Crystal & Space group & System & Functional & Remark & Volume [Å³/atom] & experimental value \\
\hline
scandium indium gallium nitride (ScIn₃GaN₅) & R3m & - & r2SCAN+rVV10 & - & 14.4 & - \\
manganese nickel fluoride (MnNiF₆) & R3̄ & - & PET-OMat-S (machine-learned potential) & - & 12.3 & - \\
Y₆P₃TeS₂ & C2/m & - & PBEsol & - & 22.5 & - \\
Rb₄SSe & R3̄m & - & PBEsol & - & 39.8 & - \\
BaIn2Sb & P4mm & - & PET-OMat-S (machine-learned potential) & - & 34.7 & - \\
CuPS3 & P42/mnm & - & MACE-MPA-0 (machine-learned potential) & - & 21.8 & - \\
B₂ClBr₅ & Pm & external pressure of 4 GPa & vdW-DF & - & 25.7 & - \\
scandium zinc indium silicide (Sc₃ZnIn₃Si₂) & P6̄2m & - & PBEsol & - & 19.2 & - \\
In2SbSe & P4/mmm & - & PBEsol & - & 25.9 & - \\
intermetallic Sc₄RuIr₃ & I4/mmm & - & PBEsol & - & 16.1 & - \\
Fr4Au4Se3S & Imm2 & at 1.5 GPa & PET-MAD-S 1.6 (machine-learned potential) & - & 34.7 & - \\
cadmium mercury telluride (CdHgTe₂) & R3m & - & GAM & - & 39.0 & - \\
ε-Cu₃Sn & Pmmn & - & r2SCAN & - & 14.0 & volume = 14.05 Å³/atom (diffraction) \\
InGa₂P₂As & I4̄m2 & ε_biax = +2.4% in the (001) plane & r2SCAN & - & 23.4 & - \\
barium hafnium tantalum oxide (Ba₂HfTaO₆) & P4/mmm & - & r2SCAN & - & 14.1 & - \\
intermetallic BaAu₅ & F4̄3m & - & PET-MAD-S 1.6 (machine-learned potential) & - & 21.7 & BaAu5 (P6/mmm): volume = 21.23 Å³/atom (diffraction) \\
SnGeSi₂O₈ & Immm & - & PBEsol & - & 9.3 & - \\
PoSe₂ & C2/m & - & optB86b-vdW & doubtful: it relaxed to a cell whose proportions differ from the given one's by over 8% & 28.2 & - \\
cerium manganese germanide (CeMnGe) & P4/nmm & - & PET-OMat-S (machine-learned potential) & - & 19.5 & - \\
lead tin zinc telluride (Pb₂SnZnTe₄) & Pm & - & r2SCAN & - & 38.6 & - \\
titanium vanadium chromium nitride (Ti₃V₂CrN₆) & C2/m & - & r2SCAN & - & 9.2 & - \\
Ca₃Mg₃Ge₂O₂ & Fmm2 & - & MACE-MPA-0 (machine-learned potential) & - & 18.8 & - \\
chalcopyrite magnesium silicon arsenide & I4̄2d & ε_biax = -1% in the (110) plane & LDA & - & 22.6 & - \\
SrSiNb2O8 & C2/m & - & HSE06 & - & 14.6 & - \\